{"formula": "Sc5AsTe4", "sg": "Immm", "xc": "r2SCAN+D3(BJ)", "density of states within about 0.2 eV of the Fermi level [states/eV per atom]": 0.677}
{"formula": "L10 NiFe", "case": "shear strain of +3.38% between the [001] and [100] directions", "expt.": "unstrained NiFe (alloy, Fm-3m): ordered moment = 2.6 μB (for Fe, neutron diffuse scattering)", "xc": "SCAN+rVV10", "density of states within about 0.2 eV of the Fermi level [states/eV per atom]": 0.574, "mean Fermi velocity [10⁵ m/s]": 5.440, "spin polarisation near the Fermi level [%]": -54.27, "largest spin moment on one atom [μB]": 2.863, "energy relative to the unstrained cell [meV/atom]": 4.661, "shear stress [GPa]": 4.259}
{"formula": "ScSb (scandium antimonide)", "sg": "Pm-3m", "xc": "rVV10", "density of states within about 0.2 eV of the Fermi level [states/eV per atom]": 1.367}
{"formula": "VNi6Si", "sg": "P4/mmm", "case": "under uniaxial strain of +1.6% in the [100] direction", "xc": "AM05", "density of states within about 0.2 eV of the Fermi level [states/eV per atom]": 0.766}
{"formula": "BaAg2AlSe4", "sg": "I-42m", "xc": "r2SCAN", "density of states within about 0.2 eV of the Fermi level [states/eV per atom]": 0.376}
{"formula": "ZnNiN", "sg": "P4/mmm", "case": "in the unit cell of MgNiN", "xc": "PBEsol", "remark": "doubtful: the average over energy may be far from the value at the Fermi level itself, and can even change the other way", "density of states within about 0.2 eV of the Fermi level [states/eV per atom]": 0.752}
{"formula": "MnFeSi4", "sg": "P4/mmm", "xc": "EV93", "density of states within about 0.2 eV of the Fermi level [states/eV per atom]": 0.524, "spin polarisation near the Fermi level [%]": -37.41, "largest spin moment on one atom [μB]": 0.503}
{"formula": "TaNi3", "sg": "P63/mmc", "xc": "HSE06", "density of states within about 0.2 eV of the Fermi level [states/eV per atom]": 0.354}
{"formula": "Pd6Ag2B", "sg": "Fm-3m", "xc": "SCAN", "density of states within about 0.2 eV of the Fermi level [states/eV per atom]": 0.393}
{"formula": "YGe2", "sg": "P6/mmm", "xc": "r2SCAN-L", "density of states within about 0.2 eV of the Fermi level [states/eV per atom]": 0.473, "mean Fermi velocity [10⁵ m/s]": 6.895}
{"formula": "MoP2 (molybdenum diphosphide)", "sg": "Cmc21", "case": "at 9 GPa", "xc": "rev-vdW-DF2", "density of states within about 0.2 eV of the Fermi level [states/eV per atom]": 0.163}
{"formula": "V3Ta5", "sg": "P4/mmm", "xc": "LDA", "density of states within about 0.2 eV of the Fermi level [states/eV per atom]": 1.626}